Computed values

trigonal AlVC2 (P3m1, no. 156), -2% uniaxial strain along [0001] by PET-OMat-S (machine-learned potential) -> atomic volume 10.6 Å³/atom
TaMnRuAl (F-43m) by SevenNet-0 (machine-learned potential) -> longitudinal sound speed in the polycrystalline material 5.069 km s⁻¹, transverse sound velocity vt of the polycrystalline aggregate 2.314 km s⁻¹, Debye temperature from elastic constants 320.6 K
hexagonal Ru2IrNi (P-6m2, no. 187) by PBEsol (remark: without LO-TO splitting) -> top zone-centre optical mode 264 1/cm
zinc-blende SiGe by RPBE -> conduction-band effective mass 0.28 m₀
GeBi2Te4, nanosheet by PBEsol -> calculated VBM–CBM gap 0.41 eV
monoclinic AlGa3N4 (Cc, no. 9) by PBE+D3 (remark: doubtful: it includes the strain energy of another functional's geometry) -> total energy with respect to the Cm configuration with 42% unlike-atom pairs -0.960 meV atom⁻¹
Si by optB88-vdW -> atomic volume 20.4 Å³/atom; vs lab value: volume = 20.02 Å³/atom (300 K, diffraction)
monoclinic GaAl3S6 (Cm, no. 8) by r2SCAN -> atomic volume 18.9 Å³/atom
monoclinic Nb2O5 (C2/m, no. 12) by PET-OMat-S (machine-learned potential) -> atomic volume 18.9 Å³/atom; vs lab value: Nb2O5 (C2/c): volume = 11.91 Å³/atom (diffraction)
orthorhombic ZnSiO3 (Ibam, no. 72) by PBE -> calculated smallest direct gap 3.539 eV
hcp La (P63/mmc) by PBEsol -> D(E) averaged from about 0.2 eV below to about 0.2 eV above EF 2.043 states/eV per atom, average Fermi velocity 3.238 10⁵ m/s
Bi2S3, nanosheet, +6% uniaxial strain along a shortest lattice vector, other dimensions held by PET-MAD-S 1.6 (machine-learned potential) -> strain-induced change in total energy 19.77 meV atom⁻¹, 2D uniaxial stress σ (positive in tension) 3.668 N/m
monoclinic InGa3Al2As6 (C2, no. 5), +3.6% shear strain between [001] and [010] by GLLB-SC -> calculated smallest direct gap 0.979 eV
orthorhombic Ga2AlAs2Sb (Imm2, no. 44) by r2SCAN -> a-axis lattice constant 4.128 angstrom, lattice parameter b 4.131 angstrom, cell length c 17.48 angstrom, mass per unit volume 4.879 g cm⁻³, average nearest-neighbor distance ⟨dNN⟩ 2.503 angstrom, shortest center-to-vertex distance in the Sb coordination polyhedron 2.607 angstrom
hexagonal Fe2SSe (P-6m2, no. 187), at 4 GPa by WC -> calculated VBM–CBM gap 0.00 eV
InN, +3% biaxial strain in the (10-10) plane by GFN1-xTB (tight binding) -> lowest optical phonon frequency at Γ (imaginary shown as negative) 69.60 1/cm